GaScS₃ [Cmc2₁]; HSE06+D3; calculated band gap: 2.6 eV
ScBiO₄ [Cmmm]; G0W0 with spin-orbit coupling; calculated band gap: 2.2 eV
InLuO₃ [P6₃cm]; DFT-HSE06; calculated band gap: 3.3 eV
InSiS₃ [P-31m]; DFT-HSE06; calculated band gap: 2.0 eV
Al₂Ge₂O₇ [C2/c]; r²SCANh; calculated band gap: 5.5 eV
V₄Mg₂O₉ [C2/c]; DFT-HSE06; calculated band gap: 1.8 eV
TlThF5 [P21/c]; DFT-HSE06; calculated band gap: 5.8 eV
Al₆C₃N₂ [R-3m]; DFT-HSE06; calculated band gap: 0.4 eV
Sc₂SeS₂ [Immm]; DFT-HSE06; calculated band gap: 2.1 eV
TlCaAsO₄·6H₂O [Pmn2₁]; an optimally tuned hybrid with spin-orbit coupling; calculated band gap: 7.2 eV
Ca₂NiO₆H₆ [P2₁/c]; r²SCAN+U; calculated band gap: 4.2 eV
CuSrSF [P4/nmm]; DFT-HSE06; calculated band gap: 2.8 eV [expt.: band gap = 3.1 eV]
Ca2GeO4 [Pnma]; r²SCANh; calculated band gap: 5.2 eV
Sn₂MgO₅ [Cmcm]; DFT-HSE06; calculated band gap: 3.7 eV
orthorhombic ZnCu₂SiSe₄; r²SCANh; calculated band gap: 1.6 eV [expt.: band gap = 2.15 eV (wurtz-stannite, indirect, E perpendicular to c, extrapolated to 0 K)]
Al₄SiC₄ [Pnma]; DFT-HSE06; calculated band gap: 2.0 eV [expt.: Al4SiC4 (hexagonal, P63mc): band gap = 2.4 eV (single crystal, UV-Vis-NIR transmittance)]
Sn₃RbAs₃ [Pnma]; G0W0 with spin-orbit coupling; calculated band gap: 1.1 eV
BiSb [R3m]; HSE06+D3; calculated band gap: 0.0 eV
Ruddlesden-Popper TiSr₂O₄ [I4/mmm]; QSGW; calculated band gap: 4.8 eV [expt.: band gap = 3.52 eV (powder, 295 K, diffuse reflectance)]
NaPH2 [C2/c]; DFT-HSE06; calculated band gap: 3.1 eV
Ba₅Si₈O₂₁ [Cc]; DFT-HSE06; calculated band gap: 6.3 eV
GeAs₄Se₇ [P-3m1]; an optimally tuned hybrid with spin-orbit coupling; calculated band gap: 0.4 eV
HgZn2S3 [Cc]; DFT-HSE06; calculated band gap: 2.2 eV
Mn3V2O8 [Cmce]; DFT-HSE06; calculated band gap: 3.0 eV